Calculated properties

Compound & Symmetry & Case & Functional & Result & measured \\
\hline
Mg2InSbN4 & No. 7 & temperature: 300 & r2SCAN & c-axis κ_lat at 300 K from first-principles Boltzmann transport (r²SCAN) 41.82 W/(m K) & - \\
IOF3 & P212121 & - & r2SCAN+D4 & cell volume per atom 15.3 Å³/atom & - \\
C15 TiCo2 & No. 227 & - & r2SCAN & cell volume per atom 12.5 Å³/atom & volume = 12.55 Å³/atom (diffraction) \\
Ag2BeGeO4 & No. 82 & - & r2SCAN & B0 130 GPa & - \\